Computed values

compound	symmetry	case	observed	method	remark	result
NaCaLaF₆	P3, no. 143	-	-	HSE06	-	calculated electronic band gap 9.6 eV
La₂IBr₅	Cm, no. 8	-	-	HSE06+D3(BJ)	-	calculated electronic band gap 3.5 eV
Mo₄GeSn₃	P-43m, no. 215	-	-	r2SCAN	-	volumetric mass density 5.892 g cm⁻³; average nearest-neighbour interatomic distance 2.571 Å; lattice constant a 6.118 Å; ⟨d_NN⟩ (Mo site, 4-fold coordination) 2.652 Å
NaH₂N	P-42₁m, no. 113	under biaxial strain of -1.5% in the (001) plane	unstrained NaH2N (Fddd): volume 11.79 Å³/atom (diffraction)	LDA	-	cell volume per atom 9 Å³/atom
Co4Al3Si	Im-3m	-	-	HSE06	doubtful	shear modulus (VRH average) 115.7 GPa; VRH-averaged elastic modulus E 285.5 GPa; highest Γ-point phonon frequency of the simulation cell 400.5 cm^-1; mixing energy relative to CoSi and CoAl in the Pm-3m structure -67.53 meV per atom; ν (Hill average) 0.234; v_L (polycrystal) 7.189 km/s
LuAlNb₂O₈	Cm, no. 8	-	-	r2SCAN	doubtful	hole conductivity effective mass (directional harmonic mean) 5.058 m₀
D022 NbAl3	I4/mmm	-2.4% biaxial strain in the (110) plane, other dimensions held	-	SCAN+rVV10	-	density of states within about 0.2 eV of the Fermi energy 0.136 states/eV per atom; E_strain 21.69 meV per atom; average in-plane stress (tensile positive) -9.666 GPa
MgZrIrAl	F-43m, no. 216	-	-	r2SCAN	-	wavenumber of the lowest-lying optical phonon at the Brillouin zone centre (negative if imaginary) 150.8 cm^-1
BaPdCdGa	R3m, no. 160	under uniaxial strain of -2% in the [0001] direction	-	vdW-DF3-opt2	-	cell volume per atom 26 Å³/atom
In₃BN₄	P-43m, no. 215	-	-	SOGGA	-	wavenumber of the lowest-lying optical phonon at the Brillouin zone centre (negative if imaginary) 119.6 cm^-1
TaVMn₄Ga₂	I4/mmm, no. 139	-	-	PET-OMat-S (machine-learned potential)	-	cell volume per atom 13 Å³/atom
PtZnSi₄N₄	P4₂/mcm, no. 132	-	-	r2SCAN	-	E_form 0.7 eV atom⁻¹
Pb₂Cd₂S₃Se	R-3m, no. 166	-	-	LDA	-	cell volume per atom 23 Å³/atom
Al₂GaB₂P₅	Cm, no. 8	under uniaxial strain of +1.5% in the [010] direction	-	HSE06	-	longest Ga–X distance (X = first-shell neighbor) 2.350 Å; average transverse strain -0.243 %
Y₃AlN	Pm-3m, no. 221	under biaxial strain of -0.8% in the (111) plane	-	BLYP	-	density of states within about 0.2 eV of the Fermi energy 0.418 states/eV per atom; E_strain 1.581 meV per atom; average in-plane stress (tensile positive) -1.459 GPa
Y2PtAu	Fm-3m	-	-	LAK	-	cell volume per atom 23 Å³/atom